| crystal | symmetry | case | experiment | functional | result |
|---|---|---|---|---|---|
| FeCl3 | Pnma | - | FeCl3 (R-3): volume = 23.04 Å³/atom (diffraction) | r²SCAN+rVV10 | mean atomic volume 24 Å³/atom |
| CuO (cupric oxide) | P4₂/mmc | - | CuO (tenorite, C2/c): density = 6.4 g/cm³ | r2SCAN | ρ 6.09 g/cm3 |
| Li₂MnS₂ | P-3m1 | - | - | HSE06 | redshift of the HSE06 gap Eg upon FM alignment of the moments 0.49 eV; FM-state bandgap (HSE06) 3.13 eV |
| BeB₇ | C2/m | - | - | r²SCAN+rVV10 | ρ 2.40 g/cm3; energy above the convex hull of competing phases -51 meV per atom; energy of cohesion 6.09 eV/atom |
| Al2Te3 | Cc | gap: HSE06, wavelength: 589, thickness: 500 | - | r²SCAN+rVV10 | calculated EP at the smallest direct gap 0.07 eV |
| 1T-chromium diselenide | - | - | - | r²SCAN+rVV10 | max. atomic moment 2.65 μB; spontaneous magnetization 0.44 T; abs(P(EF)) 53 % |
| GdGa₂ | P4₂/mmc | - | - | r2SCAN | max. atomic moment 7.19 μB; spontaneous magnetization 0.01 T; abs(P(EF)) 7 %; energy gain of the FM state over the most stable alternative spin configuration -3 meV per magnetic atom |
| Nd₂FeAlO₆ | P2₁/c | - | - | r²SCAN+U | formation energy per atom -3.2 eV/atom |
| NiTi₂N₃ | C2/m | - | - | r2SCAN | max. atomic moment 0.87 μB; spontaneous magnetization 0.00 T; energy gain of the FM state over the most stable alternative spin configuration -4 meV per magnetic atom |
| ThNi₅ | P6/mmm | compare: unasked | volume = 13.96 Å³/atom (diffraction), formation enthalpy = -209 kJ/mol (give or take 0.02, by direct synthesis calorimetry) | RPBE | V_RPBE 14.48 Å³/atom; ΔEf (RPBE) -0.403 eV/atom; maximum local magnetic moment (RPBE) 0.30 μB |
| Sr₃AsN | Pnma | - | - | HSEsol | calculated Eg 1.6 eV |
| K₂Co₂O₅ | C2/m | - | - | r²SCAN+U | ρ 3.45 g/cm3 |